Within DFT-PBEsol, MnP-type WP [Pnma] is found to have an atomic volume of 14.3 Å³ per atom. In the lab, WP (Pnma) shows a volume of 14.39 Å³/atom (diffraction).
Within DFT-HSE06, ordered Ge0.5Si2.5N4 [I-4] is found to have a calculated maximum bandgap in the neighbourhood of the Fermi energy of 5.219 eV and a calculated electronic gap between occupied and empty levels of 5.219 eV.
Within PBE+D3(BJ), molybdenum tungsten vanadium sulfide (Mo2WVS8) [Pmm2] is found to have an atomic volume of 17.0 Å³ per atom.
Within MACE-MPA-0+D3(BJ) (machine-learned potential), ordered TiCoSb0.25As0.75 [P-43m] is found to have a VRH shear modulus G of 81.78 GPa, a VRH Young's modulus of 215.1 GPa, an ω_max(Γ) of the simulation cell of 302.8 cm^-1, an excess enthalpy over a mechanical mixture of F-43m TiCoSb and F-43m TiCoAs of 11.28 meV per atom, a Poisson's ratio (Voigt–Reuss–Hill average) of 0.315 and an isotropic aggregate VP of 6.534 km s⁻¹.
Within DFT-PBEsol, a (10-10) slab of hexagonal close-packed lead (thickness t = 14.9 Å) is found to have a γ_surf of 0.36 J m-2. In experiments on Pb (fcc, Fm-3m), the mean surface energy is 0.61 J/m² (value for 0 K).
A neutral bismuth-on-germanium antisite defect in GeBi2Te4 [R-3m] (pure-element reservoirs, 28-atom supercell) was studied in PET-MAD-S 1.6 (machine-learned potential) (remark: doubtful: it includes the strain energy of another functional's geometry), where its E_f equals -0.30 eV.
Within DFT-PBEsol, a neutral Si vacancy in Ti2Pt2GeSi [R3m] (24-atom cell) is found to have a calculated electronic gap between occupied and empty levels of 0.000 eV.
Within DFT-PBEsol, an indium-for-iron substitution in calcite-type iron borate (1 in every 8 substituted) is found to have an a-axis length of 4.649 Å, a unit-cell edge length c of 14.49 Å, a mean dopant–neighbour distance over the 6 closest atoms of 2.138 Å and a volumetric strain based on volume per atom of 2.796 %.
Within DFT-PBEsol, YMn6Sn3SiGe2 [P-6m2] is found to have a magnetic moment of 0.92 μ_B/atom.
chalcopyrite cadmium germanium phosphide was studied in DFT-r2SCAN, where its calculated Eg equals 1.29 eV. As measured, it has a band gap of 1.8 eV (chalcopyrite, 298 K).
ordered TlGaSeTe0.5S0.5 [Fmm2] was studied in DFT-PBEsol, where its atomic volume equals 25.9 Å³ per atom.
scandium aluminum arsenide (ScAlAs2) [R-3m] was studied in optB86b-vdW, where its average DOS within approximately ±0.2 eV of the Fermi level equals 0.188 states/eV per atom and its average Fermi velocity equals 4.677 10⁵ m/s.
Within DFT-HSE06, a germanium-for-antimony substitution in potassium copper antimonide (K5CuSb2) [R-3m] (ε_biaxial = +1.2%, strain plane (0001) in the ordered-cell basis, doping level 1/8) (remark: doubtful) is found to have a calculated maximum bandgap in the neighbourhood of the Fermi energy of 0.605 eV.
A sheet of TiSnW2S4Se4 was studied in DFT-PBE, where its calculated Eg equals 0.00 eV.
The (010) surface of Cd2ZnTe3 [Imm2] (20.2 Å film) was studied in RPBE, where its ionization energy equals 5.11 eV.
Within DFT (LDA), a neutral missing magnesium atom (site 2 of 3) in ordered Mg0.5Zn0.5O [P3m1] (pure-element reservoirs, 36-atom supercell) (remark: doubtful: it includes the strain energy of another functional's geometry) is found to have an E_f of 9.19 eV.
A 2D sheet of ordered WS0.25Se1.75 [Cm] (2L) was studied in HSE06@PBE (remark: doubtful), where its ionization energy equals 4.98 eV.
Within DFT-PBEsol, a (0001) thin film of silicon nitride (film thickness ~7 Å) is found to have an ionization energy of 5.82 eV.
A neutral tellurium-on-antimony antisite defect (next to 4 Se and 2 Te) in ordered Sb2Se1.5Te1.5 [P-1] (pure-element reservoirs, 30-atom supercell) was studied in DFT-r2SCAN (remark: doubtful: it includes the strain energy of another functional's geometry), where its E_f equals 0.98 eV.
molybdenum mononitride [P6_3/mmc] was studied in DFT-PBEsol, where its a-axis length equals 2.833 Å, its unit-cell edge length c equals 11.31 Å, its density equals 9.291 g/cm³, its average nearest-neighbor distance equals 2.147 Å and its min. internuclear distance equals 2.132 Å. As measured, MoN (hexagonal) has a density of 9.2 g/cm³ (298 K).
Within DFT-PBE, the (110) surface of LuAu2In [Fm-3m] (4.9 Å film) is found to have a workfunction of 4.12 eV.
Within DFT (LDA), a neutral missing gallium atom in ordered In0.75Ga0.25Se0.75S0.25 [P3m1] (32-atom supercell) (remark: doubtful) is found to have a net spin magnetic moment per cell of 0.454 μ_B and a maximum site-projected spin moment of 0.062 μ_B.
Within DFT-PBE, an arsenic-for-carbon substitution (site 4 of 6) in TaSiC2 [P3m1] (1 in every 18 substituted) is found to have an a-axis length of 3.248 Å, a unit-cell edge length c of 16.80 Å, a mean dopant–neighbour distance over the 4 closest atoms of 2.426 Å and a volumetric strain based on volume per atom of 2.804 %.
Within DFT-PBEsol, a neutral Si interstitial in BaSi2 [P6/mmm] (36-atom cell, Ba-rich) is found to have an E_f of 4.10 eV.
Within DFT-r2SCAN, a neutral missing copper atom (site 1 of 2) in Cu3TeS3Cl [Cm] (biaxially strained by +0.5% in the (11-20) plane, supercell of 32 atoms, pure-element chemical potentials) (remark: doubtful: it includes the strain energy of another functional's geometry) is found to have an E_f of 0.66 eV.
Within DFT (LDA), silver thallium telluride (AgTlTe) [Pnma] is found to have a calculated maximum bandgap in the neighbourhood of the Fermi energy of 0.516 eV and a calculated electronic gap between occupied and empty levels of 0.516 eV.
Within LAK, a (11-20) slab of GaAl3As3Bi [R3m] (thickness t = 10.3 Å) (remark: doubtful: it includes the strain energy of another functional's geometry) is found to have a γ_surf of 0.58 J m-2.
A (10-11) slab of titanium dioxide [P3_121] (thickness t = 3.9 Å) was studied in DFT-HSE06, where its calculated Eg equals 4.11 eV. Experiment gives bulk TiO2 (tetragonal) a band gap of 3.1 eV.
Within PBE+rVV10L, Hf3Sb [P63/mmc] is found to have an average DOS within approximately ±0.2 eV of the Fermi level of 1.203 states/eV per atom.
ordered Sn2.5Ge0.5N4 [Pm] was studied in DFT-PBEsol (remark: doubtful: the gap is so narrow that the bands may be inverted), where its directional harmonic mean hole mass ⟨1/mh*⟩⁻¹ equals 2.140 m₀.
Within TPSS, ordered AlAs0.25Sb0.75 [Cm] (remark: doubtful) is found to have a conduction-band effective mass of 0.27 m₀.
Within DFT-r2SCAN, a (110) slab of PtNiGeSi [P4mm] (thickness t = 9.4 Å) (remark: doubtful: it includes the strain energy of another functional's geometry) is found to have a γ_surf of 0.69 J m-2.